DFT results

SevenNet-l3i5 (machine-learned potential) run on orthorhombic SnCoO₂ (Pmmm, #47) (remark: doubtful) finished: mean atomic volume = 12.5 Å3/atom
MS2 run on zinc blende CdS (remark: without LO-TO splitting) finished: highest-frequency Γ mode without LO–TO splitting = 232 cm⁻¹ [lab value: CdS (F-43m): highest zone-centre phonon 246 cm⁻¹ (film, 4.1 nm, 100 K, in situ resonant Raman)]
rev-vdW-DF2 run on orthorhombic AuBiH₄ (Cmmm, #65), P = 1 GPa finished: largest Au–ligand distance in the first coordination shell = 1.932 Å, dilatation ΔV/V = -1.902 %
PBE run on Rh2O3(II)-type In₂O₃, (100)-plane biaxial strain: -1.5% finished: CBM effective mass = 0.13 m0 [lab value: unstrained In2O3 (cubic, Ia-3): electron mass 0.3 m_e]